With GGA-PBEsol, we obtain for Mo3NbCN3 [Amm2] (remark: without LO-TO splitting) an ω_max(Γ) of 614 1/cm. With PET-OMat-S (machine-learned potential), we obtain for TlGeTe₃ [P2₁/m, no. 11] (remark: without LO-TO splitting) an ω_max(Γ) of 124 1/cm. With SevenNet-0+D3(BJ) (machine-learned potential), we obtain for ZrGeO4 [C2/m] (remark: without LO-TO splitting) an ω_max(Γ) of 892 1/cm. When ZrGeO4 (I41/a) is measured, the highest zone-centre phonon is 802 cm⁻¹ (powder, Raman spectroscopy). With MACE-MPA-0 (machine-learned potential), we obtain for Ba₃SrTi₄O₁₀ [I4/mmm, no. 139] (remark: without LO-TO splitting) an ω_max(Γ) of 552 1/cm. With PET-OMat-S (machine-learned potential), we obtain for NbPtCo2 [Amm2] (remark: without LO-TO splitting) an ω_max(Γ) of 246 1/cm. With PET-MAD-S 1.6 (machine-learned potential), we obtain for BaMgF₂ [R3̄m, no. 166] (remark: without LO-TO splitting) an ω_max(Γ) of 409 1/cm. Calculations on Mn5Al [Cmmm] with GGA-PBEsol (remark: without LO-TO splitting) yield an ω_max(Γ) of 390 1/cm. Calculations on Ni₉ZnBi₂ [P4/mmm, no. 123] with SevenNet-0 (machine-learned potential) (remark: without LO-TO splitting) yield an ω_max(Γ) of 235 1/cm.